DFT results

According to DFT (r2SCAN), PdFeSi4 [No. 166] (-2.25% biaxial strain parallel to (0001)) has a lattice constant a of 3.665 Å, a lattice constant c of 21.28 Å, a density of 5.524 g/cm³, a mean distance to the nearest neighbour of 2.293 Å, a shortest distance from Si to its first shell of neighbours of 2.233 Å and a longest distance from Si to its first shell of neighbours of 2.726 Å. According to DFT-PBE, Al2InSb3 [No. 156] (+1% [1-100] uniaxial strain) has a lattice constant a of 4.529 Å, a lattice constant c of 11.00 Å, a density of 4.567 g/cm³, a mean distance to the nearest neighbour of 2.722 Å, a shortest distance from Al to its first shell of neighbours of 2.687 Å and a longest distance from Al to its first shell of neighbours of 2.748 Å. At the DFT-PBE level, Cu2AgPt [No. 166] (+0.8% [0001] uniaxial strain) shows a lattice constant a of 2.763 Å, a lattice constant c of 52.81 Å, a density of 12.28 g/cm³, a mean distance to the nearest neighbour of 2.707 Å, a shortest distance from Pt to its first shell of neighbours of 2.675 Å and a longest distance from Pt to its first shell of neighbours of 2.763 Å. At the DFT (r2SCAN) level, L12 Au3Pt [No. 221] (+1% [111] uniaxial strain) shows a lattice constant a of 4.080 Å, a density of 19.22 g/cm³, a mean distance to the nearest neighbour of 2.872 Å, a shortest distance from Pt to its first shell of neighbours of 2.872 Å, a longest distance from Pt to its first shell of neighbours of 2.899 Å and a mean transverse strain of -0.399 %. According to DFT-PBE, In2ScYN4 [No. 12] has a lattice constant a of 10.83 Å, a lattice constant b of 3.362 Å, a lattice constant c of 5.844 Å, a density of 6.655 g/cm³ and a mean distance to the nearest neighbour of 2.316 Å. At the rVV10 level, CrBr2 [No. 12] (P = 6 GPa) (remark: not the ground state) shows a lattice constant a of 6.639 Å, a lattice constant b of 3.598 Å, a lattice constant c of 5.718 Å, a density of 5.160 g/cm³, a mean distance to the nearest neighbour of 2.534 Å and a shortest distance from Br to its first shell of neighbours of 2.534 Å. As measured, CrBr2 (monoclinic ribbon-chain layered, distorted CdI2-type, C2/m) has a = 7.099 Å (single crystal, 100 K, single-crystal XRD, on the paper's own axes). As measured, CrBr2 (monoclinic, C2/m) at ambient pressure has a density of 4.236 g/cm³ (298 K). According to DFT-PBE, AuCuSn8 [C222] has a lattice constant a of 6.646 Å, a lattice constant b of 11.71 Å, a lattice constant c of 6.526 Å, a density of 7.914 g/cm³, a mean distance to the nearest neighbour of 2.819 Å and a shortest distance from Au to its first shell of neighbours of 2.907 Å. At the DFT-PBEsol level, Pd (P = 2.5 GPa) shows a lattice constant a of 3.858 Å, a density of 12.31 g/cm³, a mean distance to the nearest neighbour of 2.728 Å, a shortest distance from Pd to its first shell of neighbours of 2.728 Å, a longest distance from Pd to its first shell of neighbours of 2.728 Å and a change in volume of -1.179 %. When Pd (Fm-3m) at ambient pressure is measured, the density is 11.9 g/cm³ (288 to 293 K). When Pd (fcc, Fm-3m) at ambient pressure is measured, a = 3.89 Å (298 K). At the PBE+U level, MnCuAgO3 [No. 52] shows a lattice constant a of 5.759 Å, a lattice constant b of 5.594 Å and a lattice constant c of 9.009 Å. At the DFT-PBEsol level, HfSc2O5 [No. 36] (-3.6% [100] uniaxial strain) shows a lattice constant a of 3.790 Å, a lattice constant b of 10.51 Å, a lattice constant c of 10.50 Å, a density of 5.536 g/cm³, a mean distance to the nearest neighbour of 2.016 Å and a shortest distance from O to its first shell of neighbours of 1.984 Å. According to DFT (r2SCAN), SnSi2CGe2 [No. 156] has a lattice constant a of 3.800 Å, a lattice constant c of 9.338 Å, a density of 4.723 g/cm³, a mean distance to the nearest neighbour of 2.191 Å, a shortest distance from Ge to its first shell of neighbours of 2.350 Å and a longest distance from Ge to its first shell of neighbours of 2.644 Å. According to DFT-PBE, L12 PdFe3 [No. 221] (relaxed at 3 GPa from Pm-3m) has a lattice constant a of 3.705 Å, a density of 8.943 g/cm³, a mean distance to the nearest neighbour of 2.620 Å and a shortest distance from Pd to another atom of 2.620 Å. Experimentally, PdFe3 (Pm-3m) at ambient pressure has a = 3.818 Å (diffraction). At the DFT-PBEsol level, SrAl4 [I4/mmm] (+1.5% biaxial strain in the (110) plane) shows a lattice constant a of 4.427 Å, a lattice constant c of 11.37 Å, a density of 2.917 g/cm³, a mean distance to the nearest neighbour of 2.800 Å, a shortest distance from Al to its first shell of neighbours of 2.631 Å and a longest distance from Al to its first shell of neighbours of 2.688 Å. In experiments on unstrained SrAl4 (BaAl4 type (D1_3), I4/mmm), a = 4.46 Å (X-ray diffraction). In experiments on unstrained SrAl4 (I4/mmm), the density is 2.948 g/cm³ (X-ray density). According to DFT-PBEsol, a two-dimensional structure of GaBCO has a lattice constant a of 2.856 Å, a mean distance to the nearest neighbour of 1.754 Å and a height between the outermost atoms of 2.968 Å. At the DFT-PBEsol level, FeMnSr2O6 [No. 123] (+0.75% biaxial strain parallel to (001)) shows a lattice constant a of 3.822 Å, a lattice constant c of 7.558 Å, a density of 5.747 g/cm³, a mean distance to the nearest neighbour of 2.055 Å, a shortest distance from O to its first shell of neighbours of 1.880 Å and a longest distance from O to its first shell of neighbours of 1.911 Å. At the PBE+D3(BJ) level, ordered W0.5Mo0.5S2 [No. 187] (-3% biaxial strain parallel to (0001)) shows a lattice constant a of 3.056 Å, a lattice constant c of 12.23 Å, a density of 6.851 g/cm³, a mean distance to the nearest neighbour of 2.385 Å, a shortest distance from W to its first shell of neighbours of 2.390 Å and a longest distance from W to its first shell of neighbours of 2.390 Å.